DFT-PBE predicts that IrCu2 (space group P-3m1) (remark: without LO-TO splitting) has a highest optical phonon frequency at Γ of 238 cm-1. SevenNet-l3i5 (machine-learned potential) predicts that V3HfO8 (space group Immm, no. 71) (remark: without LO-TO splitting) has a highest optical phonon frequency at Γ of 802 cm-1. MACE-MPA-0+D3(BJ) (machine-learned potential) predicts that ZnMgSe2 (space group R3m, no. 160) (remark: without LO-TO splitting) has a highest optical phonon frequency at Γ of 293 cm-1. DFT-PBEsol gives B4AsSb3 (space group Amm2, no. 38) (remark: without LO-TO splitting) a highest optical phonon frequency at Γ of 664 cm-1. DFT (LDA) gives fluorite-type CoSi2 (space group Fm-3m) (remark: without LO-TO splitting) a highest optical phonon frequency at Γ of 355 cm-1. MACE-MPA-0 (machine-learned potential) gives CeOS (space group F-43m, no. 216) (remark: without LO-TO splitting) a highest optical phonon frequency at Γ of 288 cm-1. DFT-PBEsol gives B1 PbSe (+1.6% axial strain in the [110] direction) (remark: without LO-TO splitting) a highest optical phonon frequency at Γ of 51 cm-1. Measurements on unstrained PbSe (NaCl type, Fm-3m) find a zone-centre TO phonon of 44 cm⁻¹ (77 K). PET-OMat-S (machine-learned potential) predicts that Al5B2N7 (space group R3m, no. 160) (remark: without LO-TO splitting) has a highest optical phonon frequency at Γ of 1117 cm-1. DFT-PBEsol predicts that WC-type MoP (uniaxial strain ∥ [11-20]: -3%, transverse dimensions constant) (remark: without LO-TO splitting) has a highest optical phonon frequency at Γ of 434 cm-1. Experiment gives unstrained MoP (P-6m2) a highest zone-centre phonon of 409 cm⁻¹ (single crystal, Raman at room temperature). PET-OMat-S (machine-learned potential) gives Al2Mo (space group P4/mmm, no. 123) (-0.75% isotropic strain within the (001) plane) (remark: without LO-TO splitting) a highest optical phonon frequency at Γ of 388 cm-1. MACE-MPA-0 (machine-learned potential) gives HfZr3O8 (space group P-4m2, no. 115) (+0.75% isotropic strain within the (001) plane) (remark: without LO-TO splitting) a highest optical phonon frequency at Γ of 652 cm-1. PBE+D4 predicts that an isolated sheet of Sb2Te3 (strained -1% along both in-plane axes) (remark: without LO-TO splitting) has a highest optical phonon frequency at Γ of 182 cm-1. MACE-MPA-0 (machine-learned potential) predicts that Zr2SrBaO6 (space group R3m, no. 160) (remark: without LO-TO splitting) has a highest optical phonon frequency at Γ of 777 cm-1. PET-OMat-S+D3(BJ) (machine-learned potential) predicts that rock-salt YN (space group Fm-3m, no. 225) (uniaxial strain ∥ [110]: +1.6%, transverse dimensions constant) (remark: without LO-TO splitting) has a highest optical phonon frequency at Γ of 200 cm-1. DFT-PBEsol gives double perovskite TaYBa2O6 (space group Fm-3m, no. 225) (remark: without LO-TO splitting) a highest optical phonon frequency at Γ of 824 cm-1. SevenNet-0 (machine-learned potential) predicts that Al4GaBN6 (space group P3m1, no. 156) (remark: without LO-TO splitting) has a highest optical phonon frequency at Γ of 1114 cm-1. PET-OMat-S (machine-learned potential) predicts that wurtzite AlSb (space group P6_3mc, no. 186) (-2.25% axial strain in the [0001] direction) (remark: without LO-TO splitting) has a highest optical phonon frequency at Γ of 318 cm-1. Experiment gives unstrained AlSb (F-43m) a highest zone-centre phonon of 319 cm⁻¹ (infrared reststrahlen reflectivity). PET-MAD-S 1.6 (machine-learned potential) gives AlCu (space group P-6m2) (+1% uniaxial strain along [1-100]) (remark: without LO-TO splitting) a highest optical phonon frequency at Γ of 312 cm-1. PET-OMAD-S (machine-learned potential) gives Ga2BSbAs2 (space group P3m1) (remark: without LO-TO splitting) a highest optical phonon frequency at Γ of 594 cm-1. DFT-PBEsol predicts that an isolated sheet of GeSe (strained -1% along both in-plane axes) (remark: without LO-TO splitting) has a highest optical phonon frequency at Γ of 235 cm-1. PET-OMAD-S (machine-learned potential) gives WVCO (space group P3m1, no. 156) (remark: without LO-TO splitting) a highest optical phonon frequency at Γ of 778 cm-1. DFT-PBEsol gives NbTiSi2 (space group Immm, no. 71) (-2.4% axial strain in the [010] direction) (remark: without LO-TO splitting) a highest optical phonon frequency at Γ of 385 cm-1. DFT-PBE predicts that CsCl-type HgLu (space group Pm-3m, no. 221) (remark: without LO-TO splitting) has a highest optical phonon frequency at Γ of 79 cm-1. DFT-PBEsol gives AlN (space group Fm-3m) (-2% biaxial strain in the (111) plane) (remark: without LO-TO splitting) a highest optical phonon frequency at Γ of 512 cm-1. As measured, AlN (F-43m) has a highest zone-centre phonon of 646 cm⁻¹ (film, infrared spectroscopic ellipsometry).